r²SCAN run on Se2Sn5Te3 (R-3m), uniaxial strain ε = +1.2% along [0001] finished: volume = 30.3 Å^3/atom
MACE-MPA-0 (machine-learned potential) run on AlBTi3 (Pm-3m) finished: volume = 15.1 Å^3/atom
GFN1-xTB (tight binding) run on gamma-BrCu (F-43m) finished: volume = 24.5 Å^3/atom [expt.: volume 23.09 Å³/atom (diffraction)]
PBE run on GaIn2NSb2 (P3m1) finished: volume = 27.0 Å^3/atom
LDA run on CdS2Zn (P3m1), under biaxial strain of -4.5% in the (0001) plane finished: volume = 20.1 Å^3/atom
LDA run on Pb2TaSnO6 (P4/mmm) finished: volume = 13.3 Å^3/atom
SevenNet-0 (machine-learned potential) run on CoCuPd (P-3m1), under biaxial strain of +0.75% in the (0001) plane finished: volume = 13.2 Å^3/atom
PBEsol run on Al3As2Ga3N4 (P3m1) finished: volume = 14.2 Å^3/atom
PET-MAD-S 1.6 (machine-learned potential) run on Ca3CdCl12Rb4 (Im-3m), uniaxial strain ε = +1.5% along [001] finished: volume = 30.6 Å^3/atom
PBEsol run on As4Ca3In2 (Pnnm), under biaxial strain of +3% in the (010) plane finished: volume = 26.2 Å^3/atom
PET-MAD-S 1.6 (machine-learned potential) run on LaYV2O8 (I-4m2) finished: volume = 14.3 Å^3/atom
PBEsol run on Li2Sn2C3 (R3m), +1.6% biaxial strain in the (0001) plane finished: volume = 14.2 Å^3/atom
PBE run on LuO3Ti (P3m1), at a pressure of 5 GPa finished: volume = 11.2 Å^3/atom
CHGNet 0.3.0 (machine-learned potential) run on AsMnPV (P3m1), at a pressure of 1.5 GPa finished: volume = 13.4 Å^3/atom
r2SCAN+rVV10 run on beta-CoH2O2, under biaxial strain of -1% in the (0001) plane finished: volume = 7.5 Å^3/atom
MACE-MPA-0 (machine-learned potential) run on delafossite CuInO2 (R-3m) finished: volume = 14.4 Å^3/atom [expt.: volume 13.60 Å³/atom (diffraction)]
PET-OMat-S (machine-learned potential) run on chalcopyrite As2SnZn, at a pressure of 1.5 GPa finished: volume = 25.6 Å^3/atom [expt.: As2SnZn (I-42d) at ambient pressure: volume 25.04 Å³/atom (diffraction)]
PBEsol run on PrOCl (P4/nmm) finished: volume = 17.8 Å^3/atom [expt.: volume 18.63 Å³/atom (diffraction)]
PBEsol run on CaPSbZn2 (Pmmm) finished: volume = 22.2 Å^3/atom
PBE run on Al2InN7Sc4 (I4mm) finished: volume = 11.0 Å^3/atom
PET-OMat-S (machine-learned potential) run on Nb2O5 (Pmm2) finished: volume = 13.0 Å^3/atom [expt.: Nb2O5 (C2/c): volume 11.91 Å³/atom (diffraction)]
r²SCAN run on Ge3Si5 (Amm2), +1.5% biaxial strain in the (001) plane finished: volume = 21.4 Å^3/atom
GFN1-xTB (tight binding) run on HfN5Ti4 (R-3m) finished: volume = 9.4 Å^3/atom
PET-MAD-S 1.6 (machine-learned potential) run on Ba2O6TiZr (P4/mmm), under biaxial strain of +1% in the (100) plane finished: volume = 14.0 Å^3/atom